Calculated properties

ScSbO4 (C2/c) | r2SCAN | computed min. direct gap 3.37 eV | computed energy gap including spin-orbit interaction 3.28 eV
K2UNp2S6 (C2/m) | HSE06 | computed min. direct gap 2.16 eV
ZnRhF6 (R-3) | r2SCAN | computed min. direct gap 0.37 eV
Ag<sub>2</sub>InGaTe<sub>4</sub> (I-42m) | GW (G0W0@HSE06) | computed min. direct gap 0.88 eV | renormalisation factor Z at the valence-band maximum 0.76 | Z<sub>CBM</sub> 0.78 [experiment: AgGa0.5In0.5Te2 (alloy, I-42d): band gap 1.14 eV (film, optical absorption)]
KThP3O10 (P212121) | r2SCAN | computed min. direct gap 5.80 eV | computed energy gap including spin-orbit interaction 5.69 eV
Gd<sub>3</sub>Lu<sub>5</sub>O<sub>12</sub> (P1) | HSE06 | computed min. direct gap 5.14 eV
SrIn<sub>2</sub>Si<sub>2</sub>O<sub>8</sub> (P2<sub>1</sub>/c) | HSE06 | computed min. direct gap 4.41 eV | computed energy gap including spin-orbit interaction 4.41 eV
TbBi2O4Br (P4/mmm) | HSE06 (remark: 4f levels left out) | computed min. direct gap 2.84 eV | computed energy gap including spin-orbit interaction 2.09 eV | computed lowest direct energy gap with spin–orbit effects 2.68 eV
K4ZnSi2O7 (P-1) | HSE06 | computed min. direct gap 4.63 eV | computed energy gap including spin-orbit interaction 4.49 eV
Rb2AcPuO6 (Fm-3m) | HSE06 | computed min. direct gap 3.20 eV
KCeTe<sub>4</sub> (P4/nbm) | HSE06 | computed min. direct gap 1.80 eV
C20H20Cl4CuN14 (P-1) | r²SCAN+rVV10 | computed min. direct gap 1.44 eV
C<sub>3</sub>H<sub>6</sub>CdO<sub>6</sub> (C2/c) | r²SCAN+rVV10 | computed min. direct gap 4.75 eV
CrVO<sub>3</sub> (P1) | HSE06 | computed min. direct gap 2.52 eV
C<sub>15</sub>H<sub>17</sub>ClCuN<sub>2</sub>O<sub>2</sub> (P-1) | HSE06 | computed min. direct gap 3.00 eV
Ca<sub>2</sub>NF (I4<sub>1</sub>/amd) | HSE06 | computed min. direct gap 3.19 eV | computed energy gap including spin-orbit interaction 2.82 eV